r2SCAN meta-GGA run on In2Al2PAs3 (R3m) finished: lowest optical phonon at the zone centre (negative if imaginary) = 39.37 cm⁻¹, mean lattice thermal conductivity at 300 K = 16.29 W/(m K), lattice thermal conductivity across the c axis at 300 K = 19.64 W/(m K), mean lattice thermal conductivity at 300 K with a single isotope of each element = 16.30 W/(m K)
r2SCAN meta-GGA run on Cu3InMg4 (No. 123) finished: density = 4.952 g/cm³, mean distance to the nearest neighbour = 2.758 Å, lattice constant a = 4.443 Å, lattice constant c = 6.839 Å, mean distance from the Cu site to its first shell of neighbours = 2.866 Å
DFT (PBEsol) run on AuCCrHf2 (No. 123), at 4 GPa finished: calculated band gap = 0.00 eV
HSE06 hybrid DFT run on ilmenite nickel titanium trioxide, under uniaxial strain of +1.5% in the [1-100] direction (remark: not the ground state) finished: lattice constant a = 5.072 Å, lattice constant c = 13.74 Å, density = 5.086 g/cm³, mean distance to the nearest neighbour = 1.896 Å, shortest distance from Ni to its first shell of neighbours = 2.045 Å, longest distance from Ni to its first shell of neighbours = 2.121 Å; vs observed: unstrained NiTiO3 (hexagonal, R-3): density 5 g/cm³ (298 K); unstrained NiTiO3 (R-3): a = 5.037, c = 13.803 Å (diffraction)
PBEsol+DMFT run on ScTiN2 (R-3m) finished: largest lasting moment of a d shell in the paramagnet = 0.085 μB, largest instantaneous moment of a d shell = 1.382 μB, mass enhancement of the quasiparticles = 1.131
DD-RSH-CAM run on double perovskite barium zinc tungstate finished: calculated smallest direct gap = 5.688 eV
r2SCAN meta-GGA run on ordered H2Mg0.5Cd0.5O2 (No. 1) finished: volume = 8.9 Å³ per atom
HSE06 hybrid DFT run on ordered Mg0.5Zn0.5 (No. 65) finished: calculated band gap = 0.00 eV; vs observed: Mg0.5Zn0.5 (phase not stated): band gap 0 eV (metallic, no gap)
r2SCAN meta-GGA run on Ag3CuMg4Sb4 (No. 215) finished: density of states within about 0.4 eV of the Fermi level = 0.105 states/eV per atom, shear modulus (Hill average) = 26.48 GPa, Young's modulus (Hill average) = 70.26 GPa, highest zone-centre vibration of the computed cell = 201.0 cm⁻¹, energy of mixing from MgAgSb and MgCuSb in the F-43m structure = 2.781 meV/atom, Poisson's ratio (Hill average) = 0.327
DFT (PBEsol) run on CaLaRu2Sn2 (No. 99) finished: lowest optical phonon at the zone centre (negative if imaginary) = 79.09 cm⁻¹
PBEsol+D3(BJ) run on BaO8Sb2Sn (No. 164) finished: elastic constant C33 = 94.41 GPa, elastic constant C44 = 9.89 GPa, Poisson's ratio (Hill average) = 0.368, longitudinal speed of sound in a polycrystal = 4.224 km/s, transverse speed of sound in a polycrystal = 1.930 km/s, elastic Debye temperature = 250.4 K
SevenNet-l3i5 (machine-learned potential) run on ordered Sr0.5Ca0.5TiN2 (No. 99) (remark: without LO-TO splitting) finished: highest zone-center phonon = 798 cm⁻¹
HSE06 hybrid DFT run on AlMoTi2 (No. 123) finished: volume = 16.0 Å³ per atom
DFT (PBEsol) run on SrPH (R3m) finished: elastic constant C13 = 24.72 GPa, elastic constant C33 = 63.26 GPa, elastic constant C44 = 33.21 GPa, Poisson's ratio (Hill average) = 0.247, longitudinal speed of sound in a polycrystal = 4.730 km/s, transverse speed of sound in a polycrystal = 2.743 km/s
HISS run on Hf2NiRh (No. 123) (remark: without LO-TO splitting) finished: highest zone-center phonon = 172 cm⁻¹
DFT-LDA run on CaCo2O6 (No. 162), keeping the CaIr2O6 lattice finished: magnetic moment = 0.45 μB per atom